Experimentally, NiSi2 (Fm-3m) at ambient pressure has a volume of 13.17 Å³/atom (diffraction).
Q: What does GGA-PBE give for nickel disilicide in Fm-3m (under an applied pressure of 8 GPa)?
A: The mean atomic volume is 12.8 Å³ per atom.